CaRuO₄ in I4₁/amd by GGA-PBEsol → cell volume per atom 14.6 Å3/atom
FePt₃Ni₁₂ in P4/mmm by r2SCAN meta-GGA → cell volume per atom 11.6 Å3/atom
WTaPd₄ in P4/mmm by r2SCAN meta-GGA → cell volume per atom 15.4 Å3/atom
AlTi2NbN4 in R3m by SevenNet-0 (machine-learned potential) → cell volume per atom 9.8 Å3/atom
HfVPt2S8 in P2/m by rev-vdW-DF2 → cell volume per atom 19.3 Å3/atom
WMo2Se6 in P-6m2 by GFN1-xTB (tight binding) (remark: doubtful: it relaxed to a cell whose proportions differ from the given one's by over 8%) → cell volume per atom 20.1 Å3/atom
VWS₃Se in P3m1, pressure: 4 GPa by r2SCAN+D3(BJ) → cell volume per atom 17.1 Å3/atom
BaSr2MgTe4 in P2/m, P2/m order with 46% unlike pairs by r2SCAN meta-GGA → cell volume per atom 36.7 Å3/atom
NaInAs in C2/m, -0.5% biaxial strain in the (001) plane by GGA-PBEsol → cell volume per atom 24.5 Å3/atom
hexagonal close-packed nickel by GGA-PBEsol → cell volume per atom 10.4 Å3/atom [measured: Ni (Fm-3m): volume = 10.94 Å³/atom (diffraction)]
FeCo₂Al₃ in I4/mmm, ordered I4/mmm structure with 67% unlike-atom pairs by EAM (force field) → cell volume per atom 13.1 Å3/atom
LuCuMgAs₂ in P3m1 by r2SCAN meta-GGA → cell volume per atom 19.9 Å3/atom
CeCu₂Sn₂ in I4/mmm by DFT-LDA → cell volume per atom 19.9 Å3/atom
ZrNb₄ in C2/m by HSE06 hybrid DFT → cell volume per atom 18.8 Å3/atom
cubic tungstic oxide, pressure: 20 GPa by HSE06 hybrid DFT → cell volume per atom 12.8 Å3/atom [measured: WO3 (P21/c) at ambient pressure: volume = 13.22 Å³/atom (diffraction)]
WCo₄Al₅ in P4/mmm by HSE06 hybrid DFT (remark: doubtful) → cell volume per atom 12.2 Å3/atom
In2Ga2P2AsSb in C2 by GGA-PBEsol → cell volume per atom 25.3 Å3/atom
BaAgZn₂ in R-3m by PET-OMat-S (machine-learned potential) → cell volume per atom 26.3 Å3/atom
C₅H₁₃O₃P in P2₁/c by r2SCAN+D3(BJ) → cell volume per atom 8.7 Å3/atom [measured: volume = 8.98 Å³/atom (100 K, diffraction)]
ordered TiCo₂Ga₀.₅Al₀.₅ in I-4m2 by PET-OMat-S (machine-learned potential) → cell volume per atom 12.5 Å3/atom
CaTiN₂ in P3m1 by r2SCAN meta-GGA → cell volume per atom 12.7 Å3/atom [measured: CaTiN2 (Pmmn): volume = 13.41 Å³/atom (293 K, diffraction)]
C₂Cl₄N₃P in Cmcm, pressure: 8 GPa by HSE06+D3(BJ) → cell volume per atom 15.0 Å3/atom
AgLiMnAsTe₄ in I-4 by BEEF-vdW → cell volume per atom 32.4 Å3/atom
Fe₃Pd₅ in P4/mmm, -1.6% strain applied along the [100] axis by GGA-PBEsol → cell volume per atom 13.5 Å3/atom
V₃SiO in Cmcm by HSE06 hybrid DFT → cell volume per atom 11.1 Å3/atom
Ta₂Co in I4/mcm, (110)-plane biaxial strain: -2% by GGA-PBEsol → cell volume per atom 14.8 Å3/atom [measured: unstrained Ta2Co (I4/mcm): volume = 15.49 Å³/atom (diffraction)]
Yb3InC in Pm-3m, -0.5% uniaxial strain along [111] by GAM → cell volume per atom 26.4 Å3/atom
CaIrO3-type magnesium metagermanate, (001)-plane biaxial strain: -0.5% by r2SCAN meta-GGA → cell volume per atom 9.0 Å3/atom [measured: unstrained MgGeO3 (C2/c): volume = 10.88 Å³/atom (293 K, diffraction)]
NaGaCr2O8 in C2/m, +2.4% biaxial strain in the (100) plane by GGA-PBEsol → cell volume per atom 13.7 Å3/atom
Zn₃PbCd₆S₂Te₈ in P1 by GGA-PBEsol → cell volume per atom 30.9 Å3/atom
TeAsI in C2/m by PET-MAD-S 1.6+D3(BJ) (machine-learned potential) → cell volume per atom 31.7 Å3/atom
SrMgLi2Ga2 in P-3m1 by r2SCAN meta-GGA → cell volume per atom 22.2 Å3/atom